In the lab, Ni5Si2 (hexagonal, P321) shows a density of 7.58 g/cm³.
Q: What does r2SCAN meta-GGA give for Ni5Si2 [Cccm]?
A: The density is 7.66 g/cm³, the energy above competing phases is 45 meV/atom, the cohesive energy is 5.09 eV/atom and the states at Fermi level is 0.49 per eV per atom.

Q: What does r2SCAN+U give for a (001)-oriented tetragonal CaMg₂₄Zn₃Ni₄O₃₂ surface [I4/mmm]?
A: The surface energy is 0.91 J/m2.

Task: estimate the r2SCAN meta-GGA result for a (100)-oriented orthorhombic intermetallic TiNi₂Cu surface [Pmmn] (without spin polarization).
Answer: surface energy 2.08 J/m2

Task: estimate the r2SCAN meta-GGA result for tetragonal LiSrN (lithium strontium nitride) [P4₂/mmc].
Answer: calculated band gap 0.62 eV

Q: What does r2SCAN meta-GGA give for orthorhombic intermetallic HfPtZn [Pnma]?
A: The volume is 17.1 Å³/atom.

Q: What does the study of a defect (r2SCAN, against HSE06's band edges) give for the Na_{Cd} defect in monoclinic Cu₂CdGeTeS₃ [Cm]?
A: The defect's formation energy in mid-gap, under the growth that favours it is 0.41 eV and the defect's formation energy in mid-gap on its cheapest site, under the growth that favours it is 0.41 eV.

As measured, MgNb2O6 (Pbcn) has an optical gap of 4.2 eV (single crystal, 15 K, optical absorption edge).
Q: What does G0W0 from r2SCAN give for columbite-type magnesium niobate?
A: The calculated band gap by G0W0 is 5.58 eV.

Task: estimate the r2SCAN meta-GGA result for the (111) surface of PaOs [Cmcm].
Answer: work function 3.71 eV